* MgRuSn4 (I4/mcm, no. 140), ε_biax = +1.2% in the (001) plane: GGA-PBE atomic volume 22.7 A^3/atom [measured: unstrained MgRuSn4 (I4/mcm): volume = 21.21 Å³/atom (diffraction)]
* PdMnTe2Se2 (P2/m): LDA net spin moment 0.39 μB per atom
* L10 FeNi (P4/mmm, no. 123), ε_biax = +2% in the (001) plane: GGA-PBEsol net spin moment 1.63 μB per atom [measured: unstrained FeNi (alloy, Fm-3m): saturation moment per atom = 1.64 μB (magnetic induction)]
* Ba2TiSnO6 (P4/mmm), -2% biaxial strain in the (110) plane: rigid-ion Morse (force field) atomic volume 13.1 A^3/atom
* FeLi3 (Pm-3m): PET-OMat-S (machine-learned potential) enthalpy of formation 0.39 eV per atom
* 2H-germanium, 3 GPa: r²SCAN atomic volume 22.0 A^3/atom [measured: Ge (Fd-3m) at ambient pressure: volume = 22.64 Å³/atom (298 K, diffraction)]
* Al2CoPt (P4/mmm, no. 123), 6 GPa: TPSS calculated band gap 0.00 eV
* MgZnO2 (C2/m), -1% uniaxial strain along [001]: GGA-PBEsol atomic volume 9.5 A^3/atom
* GaN4Y3 (R-3m, no. 166): GGA-PBE lowest zone-centre optic mode frequency (negative when imaginary) 45.20 1/cm
* BaCaO6Zr2 (Imm2, no. 44): GGA-PBE (remark: without LO-TO splitting) highest phonon wavenumber at q = 0 (without LO–TO splitting) 752 1/cm
* PtSe8SnZr2, atomically thin sheet, at the lattice parameters of Zr2SnPtS8: GGA-PBE electron affinity (EA) 4.98 eV
* cadmium pyrophosphate (C2/m, no. 12): PET-MAD-S 1.6 (machine-learned potential) (remark: without LO-TO splitting) highest phonon wavenumber at q = 0 (without LO–TO splitting) 1068 1/cm
* NiO6SbV (Cc, no. 9), at the lattice parameters of NiVBiO6: GGA-PBEsol highest spin moment of any atom 1.440 μB
* Ag2MnNi (P4/mmm, no. 123): r²SCAN+rVV10 (remark: doubtful: it includes the strain energy of another functional's geometry) enthalpy of formation 0.21 eV per atom
* Ba6N2SiTe (P-6m2, no. 187): GGA-PBE ρ 5.054 g/cm³, mean nearest-neighbour (NN) spacing 2.902 angstrom, lattice parameter a 7.566 angstrom, cell length c 6.678 angstrom, Si-site bond length averaged over the 12 nearest neighbours 3.901 angstrom
* Ag2AuSn (F-43m, no. 216): r²SCAN calculated band gap 0.00 eV
* bismuth tellurochloride, atomically thin sheet: HSE calculated band gap 2.62 eV
* GeO2Sn (Cmc2_1, no. 36), 4.5 GPa: optB88-vdW hole effective mass (harmonic mean over directions) 1.395 m₀
* Al2Ga3NP4 (R3m, no. 160): PBE0 calculated band gap 1.06 eV
* Mg3Na2P2S (P4/mmm): SevenNet-0 (machine-learned potential) lowest zone-centre optic mode frequency (negative when imaginary) 57.19 1/cm
* gallium antimonide (P6_3mc, no. 186), at the lattice parameters of InSb: GGA-PBE (remark: doubtful) GH 19.62 GPa, Hill Young's modulus EH 40.46 GPa, elastic stiffness coefficient c11 41.70 GPa, elastic stiffness coefficient c12 0.24 GPa, elastic stiffness coefficient c13 0.38 GPa, elastic stiffness coefficient c33 44.06 GPa [measured: unstrained GaSb (F-43m): shear modulus = 34 GPa (polycrystal, 298 K); unstrained GaSb (sphalerite, F-43m): Young's modulus = 76 GPa]
* BiLiS4Zn (I-4, no. 82), 0.5 GPa: HSE calculated band gap 1.56 eV
* 15R-ZnS (R3m), at 12 GPa: GGA-PBEsol relative change in volume ΔV/V0 -11.05 %
* HgLu (Pm-3m, no. 221), at the lattice parameters of LuAu: GGA-PBE mean nearest-neighbour (NN) spacing 3.063 angstrom, Hg-site bond length averaged over the 8 nearest neighbours 3.063 angstrom
* Mg3S5SeZn3 (P3m1, no. 156): r²SCAN lattice parameter a 3.937 angstrom, cell length c 19.36 angstrom, ρ 3.249 g/cm³, mean nearest-neighbour (NN) spacing 2.379 angstrom
* β-AlGaO3 (C2/m, no. 12), uniaxial [010] strain of +3%: PW91 conduction-band effective mass 0.30 m₀
* Li2Se4SnZn (I-4, no. 82), ε_biax = -1% in the (001) plane: optB88-vdW conduction-band effective mass 0.25 m₀
* CoNi2Ge6 (Immm), on the lattice of CoNi2Si6: GGA-PBEsol mean nearest-neighbour (NN) spacing 2.308 angstrom, Ge-site bond length averaged over the 4 nearest neighbours 2.314 angstrom
* AgAuCl2 (R3m, no. 160): GGA-PBEsol (remark: without LO-TO splitting) highest phonon wavenumber at q = 0 (without LO–TO splitting) 171 1/cm
* O6RuSr2Ti (I4/m, no. 87), under biaxial strain of +2.4% in the (001) plane, other dimensions fixed: GGA-PBE mean nearest-neighbour (NN) spacing 2.146 angstrom, minimum first-shell distance around Ti 1.965 angstrom, longest Ti bond length in the first coordination shell 2.013 angstrom
* Cu9Mn3P7Tm2 (Pm, no. 6): GGA-PBE atomic volume 14.0 A^3/atom
* Al2As2GaP (P3m1, no. 156), 4.5 GPa: HSE06@PBE calculated band gap 1.87 eV